First-principles data

When a (110) surface slab of calcium metal (ca. 14 Å thick) is calculated with PBEsol, the length of lattice vector a is 3.857 angstrom, the lattice constant b is 5.455 angstrom, the ⟨d_NN⟩ is 3.792 angstrom and the height difference Δz between the highest and lowest atoms is 11.41 angstrom. We ran PBEsol on Si3C (P-4m2) and found that its length of lattice vector a is 3.414 angstrom, its unit-cell edge length c is 5.013 angstrom, its crystallographic density D_x is 2.736 g/cm^3, its ⟨d_NN⟩ is 2.053 angstrom and its mean separation ⟨d⟩ between silicon and its 2 closest neighbors is 2.078 angstrom. When Mo substituting for W in TiWRh2 (P4/mmm) (25% Mo) is calculated with r2SCAN, the length of lattice vector a is 2.801 angstrom, the unit-cell edge length c is 7.484 angstrom, the doped-site bond distance d_avg, averaged over the 12 nearest neighbours is 2.759 angstrom and the lattice volume change on a per-atom basis is -0.223 %. When an O_N center in WC-type niobium mononitride (P-6m2) (sublattice concentration 1/18) is calculated with PBEsol, the length of lattice vector a is 2.933 angstrom, the unit-cell edge length c is 2.861 angstrom, the doped-site bond distance d_avg, averaged over the 6 nearest neighbours is 2.236 angstrom and the lattice volume change on a per-atom basis is 0.116 %. When a Ti_Ta center in trirutile-type magnesium ditantalate (sublattice concentration 1/8) is calculated with PBEsol, the length of lattice vector a is 4.718 angstrom, the unit-cell edge length c is 9.161 angstrom, the doped-site bond distance d_avg, averaged over the 6 nearest neighbours is 1.966 angstrom and the lattice volume change on a per-atom basis is -0.634 %. When Ni substituting for Co in TiNbCo4 (F-43m) (1 in 16) is calculated with LDA, the length of lattice vector a is 6.540 angstrom, the doped-site bond distance d_avg, averaged over the 6 nearest neighbours is 2.321 angstrom and the lattice volume change on a per-atom basis is 0.166 %. When Pb substituting for Sc (site 2 of 2) in Y3Sc2AlN6 (P3m1) (1 in 6) is calculated with PBE, the length of lattice vector a is 3.326 angstrom, the unit-cell edge length c is 16.10 angstrom, the doped-site bond distance d_avg, averaged over the 6 nearest neighbours is 2.461 angstrom and the lattice volume change on a per-atom basis is 1.953 %. We ran PBE+D3(BJ) on WMoS4 (Cm) and found that its length of lattice vector a is 12.16 angstrom, its lattice constant b is 3.155 angstrom, its unit-cell edge length c is 5.466 angstrom, its crystallographic density D_x is 6.537 g/cm^3, its ⟨d_NN⟩ is 2.401 angstrom and its interaxial angle β in the conventional cell is 98.62 deg. We ran PBE on YSc6InN8 (Cmmm) and found that its length of lattice vector a is 9.168 angstrom, its lattice constant b is 13.02 angstrom and its unit-cell edge length c is 3.256 angstrom. When Nb2CN (Pmm2) is calculated with PBEsol, the length of lattice vector a is 2.846 angstrom, the lattice constant b is 2.984 angstrom and the unit-cell edge length c is 5.160 angstrom. When an As_Se center (next to 3 Hf) in HfTiSe2Te2 (P3m1) (As doping level: 25%) is calculated with PBE+D3(BJ), the length of lattice vector a is 3.647 angstrom, the unit-cell edge length c is 12.48 angstrom, the doped-site bond distance d_avg, averaged over the 3 nearest neighbours is 2.662 angstrom and the lattice volume change on a per-atom basis is -2.907 %. We ran PBEsol on a N_O center (site 3 of 4) in lithium zinc orthogermanate (Pc) (N doping level: 12.5%) and found that its length of lattice vector a is 5.052 angstrom, its lattice constant b is 5.498 angstrom, its unit-cell edge length c is 8.158 angstrom, its doped-site bond distance d_avg, averaged over the 4 nearest neighbours is 1.980 angstrom and its lattice volume change on a per-atom basis is 1.459 %. When a Ga_Si center (site 3 of 3) in Si5C3Ge2 (Imm2) (Ga doping level: 20%) is calculated with PBEsol, the length of lattice vector a is 3.206 angstrom, the lattice constant b is 17.14 angstrom, the unit-cell edge length c is 5.112 angstrom, the doped-site bond distance d_avg, averaged over the 2 nearest neighbours is 2.022 angstrom and the lattice volume change on a per-atom basis is 1.645 %. When ZrTiSi2 (Pmc21) is calculated with PBEsol, the length of lattice vector a is 3.701 angstrom, the lattice constant b is 5.137 angstrom, the unit-cell edge length c is 6.738 angstrom, the crystallographic density D_x is 5.061 g/cm^3, the ⟨d_NN⟩ is 2.530 angstrom and the shortest interatomic distance is 2.422 angstrom. We ran PBEsol on a (0001) film of SiO2 (about 13 Å thick) and found that its length of lattice vector a is 4.950 angstrom, its lattice constant b is 8.573 angstrom, its ⟨d_NN⟩ is 1.600 angstrom and its height difference Δz between the highest and lowest atoms is 11.81 angstrom. We ran PBE on PtPdNi2Si4 (Pm) and found that its length of lattice vector a is 5.398 angstrom, its lattice constant b is 3.486 angstrom and its unit-cell edge length c is 5.867 angstrom. We ran PBEsol on tetragonal germanium oxide and found that its length of lattice vector a is 4.430 angstrom, its unit-cell edge length c is 2.886 angstrom, its crystallographic density D_x is 6.135 g/cm^3, its ⟨d_NN⟩ is 1.885 angstrom and its shortest interatomic distance is 1.885 angstrom. When GeO2 (P42/mnm) is measured, a = 4.396 Å (298 K, X-ray powder diffraction) and the density is 6.24 g/cm³ (tetragonal). When Zn substituting for Y (site 2 of 2) in ScInY2O6 (R3) (12.5% Zn) is calculated with PBEsol, the length of lattice vector a is 5.559 angstrom, the unit-cell edge length c is 14.48 angstrom, the doped-site bond distance d_avg, averaged over the 6 nearest neighbours is 2.180 angstrom and the lattice volume change on a per-atom basis is -1.360 %. We ran PBE on Ga5As4Sb (Cm) and found that its length of lattice vector a is 13.73 angstrom, its lattice constant b is 4.148 angstrom, its unit-cell edge length c is 10.14 angstrom, its crystallographic density D_x is 5.090 g/cm^3, its ⟨d_NN⟩ is 2.513 angstrom and its interaxial angle β in the conventional cell is 119.6 deg. We ran PBE on MnSe (R-3m) and found that its length of lattice vector a is 3.820 angstrom and its unit-cell edge length c is 9.308 angstrom. When Cl substituting for Se in Cd4S2TeSe (Pmm2) (1 in 4) is calculated with r2SCAN, the length of lattice vector a is 4.344 angstrom, the lattice constant b is 8.659 angstrom, the unit-cell edge length c is 6.141 angstrom, the doped-site bond distance d_avg, averaged over the 4 nearest neighbours is 2.802 angstrom and the lattice volume change on a per-atom basis is 1.158 %. We ran PBEsol on a Cu_Ir center in C15 YIr2 (Fd-3m) (sublattice concentration 1/16) and found that its length of lattice vector a is 7.480 angstrom, its doped-site bond distance d_avg, averaged over the 6 nearest neighbours is 2.617 angstrom and its lattice volume change on a per-atom basis is -0.633 %. We ran PBEsol on AgGaSeTe (Cm) and found that its length of lattice vector a is 11.81 angstrom, its lattice constant b is 3.911 angstrom, its unit-cell edge length c is 4.043 angstrom, its crystallographic density D_x is 7.218 g/cm^3, its ⟨d_NN⟩ is 2.658 angstrom and its interaxial angle β in the conventional cell is 108.8 deg. We ran PBEsol on Cu6SeS5 (P3m1) and found that its length of lattice vector a is 3.764 angstrom and its unit-cell edge length c is 16.41 angstrom.